Volume, by material and method

Cs4UGe8O20 (P21/c). Calculations give 17.32 Å³/atom with r²SCAN+U. Experiment gives 17.05 Å³/atom (296 K, diffraction).

SmMnB4 (Pbam). Calculations give 9.97 Å³/atom with DFT (PBE) and 10.16 Å³/atom with DFT (r2SCAN). Measurements give 10.02 Å³/atom (diffraction).

PbSeO3 (P21/c). Calculations give 16.06 Å³/atom with DFT (r2SCAN). Experiment gives 15.87 Å³/atom (diffraction).

SnS2O6F2 (P21/c). Calculations give 14.13 Å³/atom with r²SCAN+rVV10 and 16.49 Å³/atom with PBE0. Experiment gives 14.92 Å³/atom (diffraction).

spinel CoCr2O4 (Fd-3m). Calculations give 9.963 Å³/atom with DFT (PBEsol), 10.32 Å³/atom with PBE0, 10.38 Å³/atom with DFT (PBE), 9.48 Å³/atom with DFT-LDA and 10.27 Å³/atom with DFT (r2SCAN). Measurements give 10.34 Å³/atom (diffraction).

TaSn2 (Fddd). Calculations give 22.36 Å³/atom with DFT (r2SCAN), 21.85 Å³/atom with DFT (PBEsol), 22.74 Å³/atom with DFT (PBE), 21.34 Å³/atom with DFT-LDA and 22.18 Å³/atom with hybrid DFT (HSE06). In the lab it is 22.04 Å³/atom (diffraction).

Na2Bi5AuO11 (P4/mbm). Calculations give 15.37 Å³/atom with DFT (r2SCAN). In the lab it is 15.12 Å³/atom (diffraction).

C4H17B11 (P21/m). Calculations give 8.53 Å³/atom with r²SCAN+rVV10. In the lab it is 9.33 Å³/atom (293 K, diffraction).

YSeF (Pnma). Calculations give 21.5 Å³/atom with DFT (r2SCAN), 21.95 Å³/atom with HISS, 22.04 Å³/atom with hybrid DFT (HSE06), 21.39 Å³/atom with DFT (PBEsol) and 20.64 Å³/atom with DFT-LDA. Experiment gives 21.28 Å³/atom (diffraction).

Cd2As3I (C2/c). Calculations give 27.33 Å³/atom with hybrid DFT (HSE06), 28.04 Å³/atom with DFT (PBE), 26.19 Å³/atom with DFT (PBEsol), 26.61 Å³/atom with r²SCAN+rVV10 and 27.21 Å³/atom with DFT (r2SCAN). Measurements give 26.35 Å³/atom (diffraction).

C12H22N4O10 (P-1). Calculations give 8.38 Å³/atom with r²SCAN+rVV10. Measurements give 8.86 Å³/atom (200 K, diffraction).

BaPr2CoS5 (I4/mcm). Calculations give 23.51 Å³/atom with DFT (PBE) and 23.69 Å³/atom with DFT (r2SCAN). In the lab it is 23.23 Å³/atom (diffraction).